Simulation summary

When Hf1 Se3 Sr1 [Pm-3m] is calculated with LAK, the lowest optical phonon at the zone centre (negative if imaginary) is -68.50 cm⁻¹.

We ran DFT (PBE) on HgZnSTe [P-4m2] and found that its bulk modulus is 46 GPa.

When Pb5 S4 Se1 [C2/m] (biaxial ε_∥ = +1.5%, (001) plane) is calculated with SevenNet-l3i5 (machine-learned potential), the volume is 28.2 Å³ per atom.

When Hf2 Mo1 Si4 Zr1 [Pmmm] is calculated with TPSS, the density of states within about 0.2 eV of the Fermi level is 0.560 states/eV per atom.

We ran r2SCAN meta-GGA on Nb1 Si3 Ta1 Ti1 [I4mm] and found that its density of states within about 0.2 eV of the Fermi level is 0.587 states/eV per atom.

When Fe2 Mn3 Na1 O8 [R3m] (under an applied pressure of 3 GPa) is calculated with DFT (PBEsol), the net magnetic moment is 0.86 μB per atom.

When O6 Sc2 Sr1 Ti1 [Imm2] is calculated with DFT (PBEsol), the mean electron effective mass is 3.46 electron masses.

When HfSn3S7Se [P3m1] (at 6 GPa) is calculated with PBE+D3(BJ), the volume is 20.1 Å³ per atom.

We ran DFT (PBEsol) on B5 In1 P2 Sb4 [P3m1] and found that its formation energy is 0.27 eV per atom.

We ran SCAN on B2 O7 Sr1 Ti2 [R32] and found that its calculated band gap is 0.41 eV.

When C1 Co4 Sr1 [Pnma] is calculated with DFT (PBE), the net magnetic moment is 0.60 μB per atom.

We ran rVV10 on SnSO4 [Pnma] (at 3 GPa) and found that its volume is 12.9 Å³ per atom. In experiments on SnSO4 (Pnma) at ambient pressure, the volume is 13.87 Å³/atom (diffraction).

We ran DFT (PBE) on Mn1 O4 W1 [Cmmm] and found that its net magnetic moment is 0.74 μB per atom.

When O4 Ti1 W1 [Cmmm] (+2.4% uniaxial deformation along [010]) is calculated with DFT (PBEsol), the volume is 10.9 Å³ per atom.

We ran AM05 on Ga1 Ge1 Y1 [P-62m] (remark: doubtful: it includes the strain energy of another functional's geometry) and found that its formation energy is -0.59 eV per atom.

When C4 Fe4 La1 [P4₂/nmc] is calculated with DFT (PBE), the largest spin moment on one atom is 0.400 μB.

When Ir3 N1 Zn1 [Pm-3m] is calculated with WC, the density of states within about 0.2 eV of the Fermi level is 0.776 states/eV per atom.

When Ca3 Cl3 N1 [Pm-3m] (under an applied pressure of 0.5 GPa) is calculated with LDA (VWN), the calculated smallest direct gap is 1.290 eV.

We ran PBE+D4 on CaIn2AsP [P63mc] and found that its calculated band gap is 0.23 eV.

When Be1 Cd1 S1 Se1 [P3m1] is calculated with vdW-DF-cx (remark: doubtful), the elastic constant C44 is 20.68 GPa, the Poisson's ratio (Hill average) is 0.199, the longitudinal speed of sound in a polycrystal is 3.011 km/s, the transverse speed of sound in a polycrystal is 1.847 km/s and the elastic Debye temperature is 221.5 K.

When B2 CoFe [Pm-3m] ((001) in-plane biaxial strain of -3%, no out-of-plane cell relaxation) is calculated with DFT (PBEsol), the net magnetic moment is 2.16 μB per atom. As measured, unstrained CoFe (ordered CsCl type, Pm-3m) has a saturation moment per atom of 2.5 μB (298 K, atomically ordered, approximate value).

We ran PET-OMat-S (machine-learned potential) on PdNiSi2 [Pmc21] and found that its volume is 13.5 Å³ per atom.

We ran SevenNet-0 (machine-learned potential) on TiSe2O6 [P21/c] (-1.5% biaxial strain in the (100) plane) (remark: without LO-TO splitting) and found that its highest zone-center phonon frequency is 852 cm⁻¹.

When ScGe2GaTe5 [P3m1] is calculated with rVV10, the volume is 29.6 Å³ per atom.

We ran SCAN on Mn1 S4 Ti1 [P2₁/c] and found that its density of states within about 0.4 eV of the Fermi level is 0.434 states/eV per atom, its spin polarisation near the Fermi level is 35.74 % and its largest spin moment on one atom is 3.040 μB.

When Co1 Fe3 Ni4 Pt4 [Pmm2] (-1% uniaxial deformation along [100]) is calculated with DFT (PBE), the volume is 12.9 Å³ per atom.

When S3 Se1 V1 W1 [P3m1] is calculated with rVV10, the volume is 19.0 Å³ per atom.

We ran DFT (PBE) on C1 Co2 S1 [Pmn2₁] and found that its density of states within about 0.2 eV of the Fermi level is 0.762 states/eV per atom.

When Ir is calculated with DFT (PBE), the volume is 14.4 Å³ per atom. As measured, it has a volume of 14.15 Å³/atom (diffraction).

When Al2PAs [Pmn21] is calculated with DFT (PBEsol), the formation energy is -0.50 eV per atom.

When HgAsSe3 [C2/m] is calculated with PBE+D3(BJ), the formation energy is 0.01 eV per atom.

We ran PBE+D3(BJ) on Hf2 S10 Sn1 Zr2 [P-3m1] and found that its lattice constant a is 3.627 Å, its lattice constant c is 28.73 Å, its density is 4.965 g/cm³, its mean distance to the nearest neighbour is 2.554 Å, its shortest distance from Hf to its first shell of neighbours is 2.546 Å and its longest distance from Hf to its first shell of neighbours is 2.547 Å.